Computed values

We ran rev-vdW-DF2 on alpha-GeSe (No. 62) and found that its volume per atom is 23.4 A^3/atom. In the lab, GeSe (Pnma) shows a volume of 22.91 Å³/atom (diffraction).
We ran DFT-LDA on HfTiSn2S8 (No. 12) and found that its volume per atom is 21.5 A^3/atom.